LDA (VWN) gives LaHfN2 in P4/mmm a density of states within about 0.2 eV of the Fermi energy of 0.261 states/eV per atom and a mean Fermi velocity ⟨vF⟩ of 7.577 10⁵ m/s.
DFT (LDA) predicts that a 2D form of Ge2PBr (remark: doubtful) has a direction-averaged hole mass mh (harmonic mean) of 0.497 m0.
DFT (LDA) predicts that CSn5 in Imm2 (at 2 GPa) has a mean atomic volume of 25.1 A^3/atom.
When unstrained WS2 (R3m) is measured, the volume is 17.74 Å³/atom (diffraction). GFN1-xTB (tight binding) predicts that 3R-WS2 in R3m, rhombohedral (biaxially strained by -2.25% in the (0001) plane) has a mean atomic volume of 16.3 A^3/atom.
mBJ predicts that ScGaZnO4 in Imma, orthorhombic has a computed E_gap of 4.80 eV.
MACE-MPA-0 (machine-learned potential) predicts that Ga2AlAs3 in Cm (remark: without LO-TO splitting) has a highest phonon wavenumber at q = 0 (without LO–TO splitting) of 332 cm⁻¹.
DFT (PBEsol) gives HfSnO4 in Cmmm, orthorhombic (biaxially strained by +1.6% in the (010) plane) (remark: without LO-TO splitting) a highest phonon wavenumber at q = 0 (without LO–TO splitting) of 737 cm⁻¹.
DFT (LDA) predicts that a 2D form of ZrSn3S8 has an electron affinity (EA) of 6.19 eV.
DFT (PBE) predicts that WP2 in Cmc2_1, orthorhombic has a maximum first-shell bond length around phosphorus of 2.169 angstrom.
optB86b-vdW gives Pb4S3Se in P2/c, monoclinic (remark: doubtful: it includes the strain energy of another functional's geometry) a relative energy vs. I4/mmm ordering of -3.243 meV/atom.
WC gives Cd2SSe in C2/m a density of states within about 0.2 eV of the Fermi energy of 0.077 states/eV per atom.
DFT (LDA) gives Li2IrOsO6 in R-3, rhombohedral (remark: doubtful: it includes the strain energy of another functional's geometry) a formation energy of -1.74 eV atom⁻¹.
PET-OMat-S (machine-learned potential) gives a 2D form of BiAsSe2Te a mean 2D Young's modulus of 48.83 N/m.
DFT (r2SCAN) predicts that Fe3NiB2 in Cmcm, orthorhombic (biaxially strained by +1% in the (001) plane) has a magnetic moment of 1.21 μB/atom.
DFT (PBE) gives Rb3NbO8 in I-42m, tetragonal a minimum optical phonon frequency ω_min at the Γ point (imaginary modes negative) of 32.34 cm⁻¹, a direction-averaged optical dielectric constant of 2.691, a long-wavelength index of refraction (isotropic average) of 1.640 and a signed birefringence (nε − nω) of -0.013.
r2SCAN+D3(BJ) gives GdP in Fm-3m a mean atomic volume of 23.2 A^3/atom.